First-principles data

With r2SCAN meta-GGA, we obtain for TeSO₆ (R3̄) a static dielectric constant κ of 19. With vdW-DF-cx, we obtain for WOBr₃ (C2/m) (+1% uniaxial strain along [100]) a N(E) within ~0.2 eV of E_F of 0.984 states/eV per atom, an E_strain of 0.190 meV/atom and a uniaxial stress σ (positive in tension) of 0.191 GPa. With r2SCAN meta-GGA, we obtain for orthorhombic perovskite LaScO₃ (+2.4% uniaxial strain along [010]) an E_strain of 4.633 meV/atom and a uniaxial stress σ (positive in tension) of 4.513 GPa. Calculations on AlBN2 (R3m) (+1.6% uniaxial strain along [0001]) with r2SCAN meta-GGA yield a volume of 8 Å³/atom. Calculations on Zr₂PdPtCu₂In₂ (P4̄m2) with GGA-PBEsol yield a phonon resistivity ρ_ph perpendicular to c at T = 300 K of 47.09 μΩ·cm, a phonon-induced electrical resistivity in the c direction at 300 K of 51.25 μΩ·cm, a λ_e-ph of 0.433 and a mean free path of electrons at 300 K of 4.549 nm. Calculations on Mg₂BiN₃ (Cmc2₁) with r2SCAN meta-GGA (remark: doubtful) yield a static dielectric constant κ of 11. Calculations on CsMgAgTe₂ (Cmme) with WC yield a calculated min. direct gap of 2.271 eV. With MS0, we obtain for Mg₃Zn₂Se₅ (C2/m) a CBM effective mass of 0.28 m₀. Calculations on HfSn₃S₈ (R3̄m) with GGA-PBEsol yield a lowest zone-centre optic mode frequency (negative when imaginary) of 29.82 1/cm, a lattice thermal conductivity at 300 K, averaged over x, y and z of 2.500 W m-1 K-1, a κ_L perpendicular to c at 300 K of 2.340 W m-1 K-1, a lattice thermal conductivity κ_L along c at 300 K of 2.819 W m-1 K-1 and a Tr(κ_L)/3 at 300 K with zero isotopic mass variance of 2.522 W m-1 K-1. With MACE-MPA-0 (machine-learned potential), we obtain for TiAuAl (Immm) a bulk modulus B_0 of 114 GPa. Calculations on HgMg₃Se₄ (P4̄3m) with MACE-MPA-0 (machine-learned potential) yield a ΔH_f of -1.0 eV per atom. Calculations on VGe2 (I4/mmm) with AM05 yield a volume of 14 Å³/atom. Calculations on Cd4BeS4Se (R3m) with GGA-PBEsol yield an elastic modulus C13 of 46.63 GPa, an elastic modulus C33 of 119.8 GPa, an elastic modulus C44 of 15.48 GPa, a Poisson's ratio (Voigt–Reuss–Hill average) of 0.384, an aggregate compressional wave velocity V_P of 4.149 km/s and a v_t (polycrystal) of 1.800 km/s. Measurements on In2O3 (cubic bixbyite, Ia-3) find a highest zone-centre phonon of 636.2 cm⁻¹ (single crystal, 10 K, Raman spectroscopy). With GGA-PBEsol, we obtain for In₂O₃ (P6₃/mmc) (remark: without LO-TO splitting) a maximum zone-center phonon frequency (no LO-TO splitting) of 600 1/cm. Calculations on SrCa₃Cl₈ (Pm3̄m) with rVV10 yield a CBM effective mass of 0.75 m₀. Calculations on Mg₂Hg₂S₂SeTe (Cm) with DFT-LDA (remark: doubtful: it includes the strain energy of another functional's geometry) yield a ΔH_f of -0.7 eV per atom. Calculations on Ti₄SnN₂O (P6̄m2) with GGA-PBEsol yield a ΔH_f of -1.7 eV per atom. Calculations on V₃Zn (Pm3̄n) with MACE-MPA-0 (machine-learned potential) yield a ΔH_f of 0.0 eV per atom. In experiments on BiTeBr (ambient-pressure layered phase, BiTeI type, P3m1), the highest zone-centre phonon is 152 cm⁻¹ (single crystal, 300 K, Raman spectroscopy). Calculations on BiTeBr (P2₁/m) with HSE06+D3 (remark: without LO-TO splitting) yield a maximum zone-center phonon frequency (no LO-TO splitting) of 159 1/cm. With r2SCAN meta-GGA, we obtain for LiScAuAl (F4̄3m) a hole eff. mass (directional harmonic avg.) of 0.389 m₀. With r2SCAN+rVV10, we obtain for Ti₂AlN (R3m) a N(E) within ~0.2 eV of E_F of 0.438 states/eV per atom, a mean magnitude of the group velocity on the Fermi surface of 3.845 10⁵ m/s, a direction-averaged Drude plasma frequency of 3.895 eV, an in-plane Drude plasma frequency of 4.289 eV, a Drude plasma energy ħω_p along the c axis of 2.951 eV and a ⟨ρλ⟩ (orientational average) of 14.18 10⁻¹⁶ Ω m². Calculations on La₂PtPdP₂ (P6̄m2) with GGA-PBEsol yield a N(E) within ~0.2 eV of E_F of 0.361 states/eV per atom, an arithmetic mean of the Voigt and Reuss shear moduli of 49.17 GPa, a polycrystalline Young's modulus (Hill) of 129.8 GPa, an elastic modulus C11 of 216.8 GPa, an elastic modulus C12 of 107.6 GPa and an elastic modulus C13 of 80.31 GPa. Calculations on MgCd₄Se₄S (P1) with evGW0@PBEsol yield a calculated band gap of 1.9 eV. Calculations on WVTe₄ (P6̄m2) with HSE06 hybrid DFT yield a magnetic moment per atom of 0.2 μB per atom. Calculations on In₂Al₂N₃Sb (Pmm2) with HSE06 hybrid DFT yield a lowest zone-centre optic mode frequency (negative when imaginary) of 43.91 1/cm. Calculations on K₂CdBr₂Cl₂ (C2/m) (-2.25% biaxial strain in the (001) plane, other dimensions held) with HSE06 hybrid DFT yield an average nearest-neighbour interatomic distance of 2.809 Å, a minimum distance from Br to its nearest neighbors of 2.842 Å and a distance from bromine to the furthest atom in its first coordination sphere of 2.842 Å. Calculations on elpasolite Cs₂KAlF₆ (Fm3̄m) with PET-OMAD-S (machine-learned potential) yield a bulk modulus B_0 of 39 GPa. Calculations on LiAgCu (Imm2) (on the lattice of AuAgCu) with SOGGA yield a N(E) within ~0.2 eV of E_F of 0.292 states/eV per atom. With r2SCAN+SOC, we obtain for AuAgSn (Imm2) a N(E) within ~0.4 eV of E_F of 0.353 states/eV per atom. With HSEsol, we obtain for Ag2AlBSe4 (I-4) a calculated min. direct gap of 2.299 eV. Calculations on RbNaAsH (P3m1) (on the lattice of CsNaAsH) with GGA-PBEsol yield a lowest zone-centre optic mode frequency (negative when imaginary) of 46.38 1/cm. With r2SCAN+D3(BJ)-ATM, we obtain for CdBeSSe (Pmn2₁) a hole eff. mass (directional harmonic avg.) of 0.505 m₀.